Calculated properties

Al2GeTe [I-42d] was studied in r²SCAN, where its unit-cell parameter a equals 5.979 Å, its c lattice constant equals 11.96 Å, its D_calc equals 3.951 g/cm^3, its mean nearest-neighbour (NN) spacing equals 2.523 Å and its mean interatomic distance between germanium and its 4 nearest neighbouring atoms equals 2.449 Å.
Pd₃Cu₃In₂ [Pmmm, no. 47] was studied in r²SCAN, where its unit-cell parameter a equals 3.969 Å, its b-axis lattice constant equals 3.977 Å and its c lattice constant equals 7.562 Å.
Within r²SCAN, Fe substituting for Si in HfSiO4 [I41/amd] (1 in 8) is found to have a unit-cell parameter a of 6.595 Å, a c lattice constant of 6.015 Å, an average bond length at the dopant site (4 nearest neighbors) of 1.756 Å and a volume change per atom of 1.120 %.
Pd₄Ag₃Ga [I4/mmm, no. 139] was studied in r²SCAN, where its unit-cell parameter a equals 4.209 Å, its c lattice constant equals 14.11 Å, its D_calc equals 10.88 g/cm^3, its mean nearest-neighbour (NN) spacing equals 2.711 Å and its separation of the closest pair of atoms equals 2.677 Å.
When BaNbO3 (Pm-3m) is measured, a = 4.039 Å (diffraction). Within r²SCAN, cubic perovskite BaNbO₃ [Pm-3m, no. 221] is found to have a unit-cell parameter a of 4.100 Å.
LaCo₂Ga₅ [Immm, no. 71] was studied in r²SCAN, where its unit-cell parameter a equals 4.007 Å, its b-axis lattice constant equals 6.832 Å, its c lattice constant equals 9.820 Å, its D_calc equals 7.479 g/cm^3, its mean nearest-neighbour (NN) spacing equals 2.436 Å and its mean interatomic distance between cobalt and its 7 nearest neighbouring atoms equals 2.417 Å.
Within HSE, the Pb(Sc) defect (site 2 of 2) in YScO₃ [R3, no. 146] (on 1 of 8 sublattice sites) is found to have a unit-cell parameter a of 5.669 Å, a c lattice constant of 14.74 Å, an average bond length at the dopant site (6 nearest neighbors) of 2.438 Å and a volume change per atom of 0.819 %.
The Cu(Ag) defect (site 2 of 2) in AgAl₅ [P3m1, no. 156] (on 1 of 8 sublattice sites) was studied in r²SCAN, where its unit-cell parameter a equals 2.849 Å, its c lattice constant equals 27.40 Å, its average bond length at the dopant site (12 nearest neighbors) equals 2.787 Å and its volume change per atom equals -0.842 %.
Within GGA-PBEsol, vanadium at the Ta position in Ta₄AlS₈ [F-43m, no. 216] (25% V doping) is found to have a unit-cell parameter a of 9.797 Å, an average bond length at the dopant site (9 nearest neighbors) of 2.574 Å and a volume change per atom of -2.575 %.
F substituting for O in BaPtBiO6 [P312] (1 in 18) was studied in r²SCAN, where its unit-cell parameter a equals 5.478 Å, its c lattice constant equals 5.758 Å, its average bond length at the dopant site (2 nearest neighbors) equals 2.218 Å and its volume change per atom equals 0.532 %.
Within HSE, the Te(S) defect (site 1 of 2) in GaPO₂S₂ [P1, no. 1] (on 1 of 12 sublattice sites) is found to have a unit-cell parameter a of 5.147 Å, a b-axis lattice constant of 5.426 Å, a c lattice constant of 5.553 Å, an average bond length at the dopant site (2 nearest neighbors) of 2.501 Å and a volume change per atom of 2.514 %.
Within r²SCAN, BaIn₄Bi₂ [P4₂/mnm, no. 136] is found to have a unit-cell parameter a of 9.328 Å, a c lattice constant of 5.261 Å, a D_calc of 7.362 g/cm^3, a mean nearest-neighbour (NN) spacing of 3.235 Å and a separation of the closest pair of atoms of 3.137 Å.
HfTa₂Nb₂ [R-3m, no. 166] was studied in r²SCAN, where its unit-cell parameter a equals 4.744 Å and its c lattice constant equals 14.41 Å.
Within r²SCAN, the Hf(Cu) defect in chalcopyrite CuGaSe₂ (on 1 of 8 sublattice sites) is found to have a unit-cell parameter a of 5.666 Å, a c lattice constant of 11.33 Å, an average bond length at the dopant site (4 nearest neighbors) of 2.546 Å and a volume change per atom of 4.218 %.
Within r²SCAN, WMoGe4 [P4/mmm] is found to have a unit-cell parameter a of 3.321 Å, a c lattice constant of 8.185 Å, a D_calc of 10.49 g/cm^3, a mean nearest-neighbour (NN) spacing of 2.667 Å and a separation of the closest pair of atoms of 2.644 Å.
Within GGA-PBEsol, a thin film exposing the (100) face of InBiS₂ (around 12 Å in thickness, indices relative to the ordered structure's axes) is found to have a unit-cell parameter a of 3.729 Å, a b-axis lattice constant of 8.675 Å, a mean nearest-neighbour (NN) spacing of 2.589 Å and a vertical distance between the top and bottom atoms of 10.88 Å.
Within r²SCAN, La₃Y₂Sn₃ [P6₃/mcm, no. 193] is found to have a unit-cell parameter a of 9.312 Å and a c lattice constant of 6.830 Å.
Within r²SCAN, Y₅SnTe₄ [I4/m, no. 87] is found to have a unit-cell parameter a of 9.804 Å and a c lattice constant of 6.167 Å.
Ba2NbMoO6 [Fm-3m] was studied in r²SCAN, where its unit-cell parameter a equals 8.206 Å.
Within r²SCAN, AgSnInSe₃ [Cmcm, no. 63] is found to have a unit-cell parameter a of 3.948 Å, a b-axis lattice constant of 14.21 Å and a c lattice constant of 10.97 Å.
ZrIr₂In [P4/mmm, no. 123] was studied in r²SCAN, where its unit-cell parameter a equals 4.324 Å and its c lattice constant equals 3.666 Å.
Ca₃Ni₂Ga₃ [P-1, no. 2] was studied in r²SCAN, where its unit-cell parameter a equals 4.099 Å, its b-axis lattice constant equals 5.120 Å and its c lattice constant equals 8.343 Å.
Within r²SCAN, the B(Ge) defect in scheelite ZrGeO₄ (on 1 of 8 sublattice sites) is found to have a unit-cell parameter a of 4.837 Å, a c lattice constant of 10.58 Å, an average bond length at the dopant site (4 nearest neighbors) of 1.524 Å and a volume change per atom of -1.590 %.
The Ge(Al) defect in Zr₅Al₃N [P6₃/mcm, no. 193] (on 1 of 12 sublattice sites) was studied in r²SCAN, where its unit-cell parameter a equals 8.181 Å, its c lattice constant equals 5.691 Å, its average bond length at the dopant site (13 nearest neighbors) equals 3.095 Å and its volume change per atom equals -0.236 %.